Simulation summary

The (001) surface plane of rutile chromium dioxide in P42/mnm (5.8-Å-thick slab) was studied in WC, where its net spin moment equals 0.7 Bohr magnetons per atom.
Within LDA, cubic TiAgTlCsF6 in F-43m is found to have a net spin moment of 0.1 Bohr magnetons per atom.
The (111) surface plane of fcc nickel (8.1-Å-thick slab) was studied in WC, where its net spin moment equals 0.7 Bohr magnetons per atom.
The (110) surface of Fe2CoNi in P4/mmm (8.1 Å film) was studied in PBE, where its net spin moment equals 2.0 Bohr magnetons per atom.
Within HSE06, an ultrathin sheet of monoclinic VTiP2Te6 in C2 (1L nanosheet) is found to have a net spin moment of 0.3 Bohr magnetons per atom.
Within PBEsol, the (010) surface plane of orthorhombic AlCo2Ir in Immm (8.2-Å-thick slab) is found to have a net spin moment of 0.8 Bohr magnetons per atom.
rutile VO2 in P42/mnm was studied in PBEsol, where its net spin moment equals 0.3 Bohr magnetons per atom.
The (100) surface plane of tetragonal NiPtCo in P4/nmm (5.3-Å-thick slab) was studied in PBEsol, where its net spin moment equals 1.0 Bohr magnetons per atom.
The (110) surface plane of orthorhombic Ni4PtFe5 in Pmmm (8.4-Å-thick slab) was studied in AM05, where its net spin moment equals 1.7 Bohr magnetons per atom.
The (001) surface of MnGe in P213 (9.5 Å film) was studied in LDA, where its net spin moment equals 1.0 Bohr magnetons per atom.
The (100) surface of TiNbO4 in I-4m2 (5.9 Å film) was studied in LDA, where its net spin moment equals 0.0 Bohr magnetons per atom.
The (001) surface plane of C38-type manganese aluminum germanide (17.5-Å-thick slab) was studied in PBEsol, where its net spin moment equals 0.7 Bohr magnetons per atom.
Within PBE, a (001) film of LaTe (about 10 Å thick, with Ce for the outermost La) is found to have a net spin moment of 0.4 Bohr magnetons per atom.
Within LAK, HfZrTaVTe8 in P2/m is found to have a net spin moment of 0.2 Bohr magnetons per atom.
A (111) film of Rh (about 11 Å thick, with Co for the outermost Rh) was studied in PBE, where its net spin moment equals 0.9 Bohr magnetons per atom.
Within WC, the (001) surface of Fe2CoPt in Cmcm (8.1 Å film) is found to have a net spin moment of 2.0 Bohr magnetons per atom.
cubic InFe3C in Pm-3m was studied in PBE, where its net spin moment equals 0.8 Bohr magnetons per atom.
trigonal NiCo2Fe3 in P-3m1 was studied in PBE, where its net spin moment equals 2.1 Bohr magnetons per atom.
Within PBE, the (10-10) surface plane of trigonal PtCrTe2 in P-3m1 (10.9-Å-thick slab) (remark: doubtful: the cells may differ in a second way, such as a distortion that only some of them made, so their differences needn't come from the stated change) is found to have a net spin moment of 0.9 Bohr magnetons per atom.
Within LDA, a film with its surfaces parallel to the (111) planes of Sn3Ce (thickness ≈ 8 Å, Y substituted for the outermost Ce) is found to have a net spin moment of 0.1 Bohr magnetons per atom.
Experiment gives Fe3Th (R-3m) a saturation moment per atom of 1.03 μB (PuNi3 type, 0 K). Within PBEsol, rhombohedral Fe3Th in R-3m is found to have a net spin moment of 1.4 Bohr magnetons per atom.
When SnFeMn2 (alloy, P63/mmc) is measured, the saturation moment per atom is 1.045 μB (5 K, neutron powder diffraction). Within LDA, orthorhombic SnFeMn2 in Ama2 is found to have a net spin moment of 1.6 Bohr magnetons per atom.
The (100) surface of Co3Ag in Pmmn (6.2 Å film) was studied in PBE, where its net spin moment equals 1.3 Bohr magnetons per atom.
Within SCAN, Fe3W in Fm-3m is found to have a net spin moment of 1.5 Bohr magnetons per atom.